Simulation summary

CdB2TiO6 in R-3 | GAM | mean high-frequency relative permittivity: 4.531 | direction-averaged n(0): 2.129 | signed birefringence (nε − nω): -0.226
tantalum aluminum boride (TaAlB₄) in P6/mmm | MACE-MPA-0 (machine-learned potential) (remark: without LO-TO splitting) | highest optical phonon frequency at Γ: 816 cm^-1
MgSiO3 in C2/m | LAK | hole eff. mass (directional harmonic avg.): 2.624 m_e
zirconium aluminum silicide (ZrAl₂Si₂) in P3̄m1 | r2SCAN-L | density of states within about 0.2 eV of the Fermi energy: 0.251 states/eV per atom
GaAlN2 in Pmmn, -1% biaxial strain in the (100) plane | MN12-SX | theoretical Eg (direct): 4.264 eV
Ta₂WRu₃ intermetallic in Amm2 | LAK | density of states within about 0.2 eV of the Fermi energy: 0.722 states/eV per atom
zirconium nickel germanide (Zr₈Ni₃Ge) in P422 | GGA-PBEsol | theoretical E_gap: 0.00 eV
indium gallium arsenide (In₃Ga₅As₈) in R3m | GGA-PBEsol (remark: without LO-TO splitting) | highest optical phonon frequency at Γ: 264 cm^-1
ZnCoP2O7 in P1 | PBEsol+U | maximum local spin moment: 2.762 μB
B27 titanium monosilicide, +0.5% biaxial strain in the (001) plane | r2SCAN meta-GGA | V/N: 14.8 Å3/atom
cadmium zinc selenide (CdZn₃Se₄) in P4̄m2, +1.5% biaxial strain in the (110) plane, other dimensions held | HSE06 hybrid DFT | min. optical phonon freq. at Γ (imag. as negative): 48.59 cm^-1
Sc₂S₃ (scandium sesquisulfide) in Fddd | r2SCAN0 | theoretical E_gap: 2.78 eV [experiment: optical gap 2.53 eV (at an unstated temperature, by diffuse reflectance, on a powder)]
LaY₂Cd intermetallic in Pmm2 | r2SCAN meta-GGA | bulk modulus K: 40 GPa
KI2 in C2/m | GGA-PBEsol | V/N: 46.3 Å3/atom
MgHf3C4 in Pm-3m | r2SCAN meta-GGA | min. optical phonon freq. at Γ (imag. as negative): 124.9 cm^-1
Nb₃Mo₂ intermetallic in I4/mmm | PET-OMAD-S (machine-learned potential) | min. optical phonon freq. at Γ (imag. as negative): 94.08 cm^-1
Mo₄GaC₂As in P6̄m2 | PET-OMAD-S (machine-learned potential) | bulk modulus K: 192 GPa
B₂CTe in I4̄2d | HSE06 hybrid DFT | effective mass of electrons: 0.26 m_e
InB3N3As in R3m | BEEF-vdW | heat of formation: 0.10 eV atom⁻¹
Y₂Se₃ (yttrium sesquiselenide) in R3̄m | rev-vdW-DF2 | heat of formation: -1.88 eV atom⁻¹
Zn5HgO6 in C2/m | r2SCAN+D3(BJ)-ATM | V/N: 10.5 Å3/atom
MgCdZn2S4 in R3m, -3.6% uniaxial strain along [11-20], other dimensions held | r2SCAN meta-GGA (remark: without LO-TO splitting) | highest optical phonon frequency at Γ: 402 cm^-1
gold beryllium arsenide (AuBeAs) in P6₃mc | r2SCAN meta-GGA | heat of formation: -0.05 eV atom⁻¹
sodium mercury gallium telluride (NaHg₂GaTe₄) in I4̄2m, on the lattice of AgHg2GaTe4 | r2SCAN meta-GGA (remark: without LO-TO splitting) | highest optical phonon frequency at Γ: 218 cm^-1
MgCdV2O7 in C2 | SCAN (remark: doubtful: it includes the strain energy of another functional's geometry) | energy relative to the composition-weighted average of Cd₂V₂O₇ and Mg₂V₂O₇ in their C2/m forms: 0.931 meV/atom
FrCs3Cl4 in Cmmm | PET-MAD-S 1.6 (machine-learned potential) | min. optical phonon freq. at Γ (imag. as negative): 21.18 cm^-1
rubidium sodium zinc oxide (RbNaZnO₂) in C2/m | GGA-PBEsol | mean high-frequency relative permittivity: 3.730 | direction-averaged n(0): 1.931
Nb₂InC (niobium indium carbide) in R3m | r2SCAN meta-GGA | density of states within about 0.2 eV of the Fermi energy: 0.416 states/eV per atom | avg. Fermi velocity vF: 4.591 10⁵ m/s | direction-averaged Drude plasma frequency: 4.308 eV | intraband plasma frequency ωp (E ∥ ab): 4.966 eV | Drude ħω_p (c-axis component): 2.522 eV | ⟨ρλ⟩ (orientational average): 14.71 10⁻¹⁶ Ω m²
Pb3SnO in Pm-3m | r2SCAN meta-GGA | theoretical density: 9.771 g/cm³ | average nearest-neighbor distance: 2.732 Å | lattice parameter a: 5.047 Å | avg. distance from Pb to its 2 NNs: 2.523 Å
magnesium zinc telluride (MgZnTe₂) in P3̄1m | r2SCAN meta-GGA | V/N: 25.1 Å3/atom
Mo2Ru3Ir2Rh in Amm2 | optPBE-vdW | density of states within about 0.2 eV of the Fermi energy: 0.582 states/eV per atom
Sn₄AsI₅ in C2/m | HSE06 hybrid DFT | mean bond length between the Sn site and its 6 nearest neighbours: 3.180 Å